DFT results

formula  space group  method  result  observed
Rb5Li6B11O22  C2, #5  BLYP  lattice constant a 11.945 Å; lattice constant b 7.212 Å; lattice constant c 14.201 Å; cell angle β 108.28 degrees  -
spinel CdIn2O4  Fd-3m  PBE  volume 14.4 Å³/atom  volume = 13.75 Å³/atom (diffraction)